First-principles data

compound; symmetry; system; experiment; method; theoretical band gap [eV]
orthorhombic PdNa2K2Se3; Cmcm; -; -; r2SCAN+rVV10; 1.2
rhombohedral LaLiTeF2; R3m; -; -; hybrid DFT (HSE06); 3.6
Ga4AlAs5; R3m; -; Al0.2Ga0.8As (alloy, F-43m): band gap = 1.7 eV (film, host layers of quantum well solar cell); DFT (r2SCAN); 1.1
tetragonal CuTlLi2Cl4; I-42m; -; -; DFT (r2SCAN); 2.9
monoclinic Cr2MnS4; C2/m; -; -; hybrid DFT (HSE06); 1.8
orthorhombic ThBaO3; Imma; -; -; PBE0; 5.8
BPS4; I222; start: r²SCAN; BPS4 (alloy, Ibam): band gap = 3.3 eV (UV-vis-NIR spectroscopy); GW (G₀W₀@r2SCAN); 3.9
LiBiCu2O4; P4/mmm; -; -; r2SCAN+rVV10; 0.2
cubic Zn2UPa; F-43m; -; -; DFT (PBE); 0.0
BSF; P3m1; -; -; hybrid DFT (HSE06); 5.0
cubic ScLiRb2Cl6; Fm-3m; -; -; hybrid DFT (HSE06); 5.4
LiNiCoO4; Imma; -; -; r2SCAN+U; 1.1